In the lab, PdPS (Pbcn) shows an optical gap of 1.38 eV (single crystal, 298 K, optical transmission). At the HSE06 level, orthorhombic PdPS (space group Pbcn) shows a calculated minimum direct energy gap of 1.97 eV.
As measured, LaScO3 (Pnma) has a band gap of 6.0 eV (onset of optical conductivity). According to HSE06, LaScO3 (space group P42mc) has a calculated minimum direct energy gap of 5.64 eV and a calculated E_g (with SOC) of 5.63 eV.
According to r²SCANh, monoclinic Na3AgAu2Se3 (space group P21/m) has a calculated minimum direct energy gap of 2.84 eV, a calculated E_g (with SOC) of 2.30 eV, a theoretical density of 5.00 g/cm^3 and a ΔE vs. competing phases of 38 meV atom⁻¹.
According to HSE06, AgInSi2As4 (space group I-4) has a calculated minimum direct energy gap of 0.90 eV and a calculated E_g (with SOC) of 0.85 eV.
According to r²SCAN+U, PtWO4 (space group P-1) has a calculated minimum direct energy gap of 0.90 eV.
According to r2SCAN, tetragonal zircon BiVO4 (space group I41/amd) has a calculated minimum direct energy gap of 2.86 eV.
According to HSE06, tetragonal Be3SiAs2Te2 (space group I-42d) has a calculated minimum direct energy gap of 1.59 eV and a calculated E_g (with SOC) of 1.38 eV.
According to HSE06, monoclinic Se2S (space group C2) has a calculated minimum direct energy gap of 2.49 eV.
Experimentally, ZrSe2 (P-3m1) has a smallest direct gap of 1.61 eV. At the HSE06 level, CdI2-type ZrSe2 shows a calculated minimum direct energy gap of 1.80 eV.
At the r²SCAN+rVV10 level, rhombohedral Na2SnGeI3Br3 (space group R3) (spin polarisation off) shows a calculated minimum direct energy gap of 1.88 eV.
Experiment gives HfSe2 (P-3m1) a smallest direct gap of 2.02 eV (1T, reflectivity). According to HSE06, 1T-HfSe2 (space group P-3m1) has a calculated minimum direct energy gap of 2.26 eV.
According to HSE06, orthorhombic MgCd2ZnO4 (space group Imma) has a calculated minimum direct energy gap of 1.92 eV.
According to HSE06, tetragonal Cu3Hg2Ga3Sn4Te16 (space group P-4) has a calculated minimum direct energy gap of 1.05 eV, a theoretical density of 5.96 g/cm^3 and a ΔE vs. competing phases of 20 meV atom⁻¹.
At the r²SCANh level, orthorhombic NaTiOF3 (space group Ama2) shows a calculated minimum direct energy gap of 4.97 eV, a theoretical density of 3.01 g/cm^3 and a ΔE vs. competing phases of 57 meV atom⁻¹.
At the HSE06 level, tetragonal Tl4PdI6 (space group P4/mnc) shows a calculated minimum direct energy gap of 1.42 eV.
At the HSE06 level, cubic BaSrRuH6 (space group F-43m) shows a calculated minimum direct energy gap of 3.54 eV.
At the HSE06 level, orthorhombic GaO(NO3) (space group Pca21) shows a calculated minimum direct energy gap of 4.88 eV.
At the r²SCAN+U level, Ag2TiO3 (space group P-1) shows a calculated minimum direct energy gap of 1.80 eV and a calculated E_g (with SOC) of 1.73 eV.
When SiO2 (P42/mnm) is measured, the optical gap is 8.75 eV (single crystal, 290 K, optical absorption threshold). At the HSE06 level, moganite (SiO2) shows a calculated minimum direct energy gap of 7.96 eV.
Experiment gives MoO3 (orthorhombic alpha-MoO3, Pnma) a smallest direct gap of 3.2 eV (nanostructure, diffuse reflectance spectroscopy). According to HSE06, cubic MoO3 (space group I23) has a calculated minimum direct energy gap of 2.79 eV.
According to r²SCAN+U+rVV10, BeCo2O4 (space group Fd-3m) has a calculated minimum direct energy gap of 2.73 eV.
According to r²SCAN+U, CdV2O4 (space group I41/a) has a calculated minimum direct energy gap of 1.43 eV.
At the HSE06 level, rhombohedral SrS2O6 (space group R-3m) shows a calculated minimum direct energy gap of 6.52 eV.
According to HSE06, BeInAlSiAs4 (space group I-4) has a calculated minimum direct energy gap of 1.72 eV.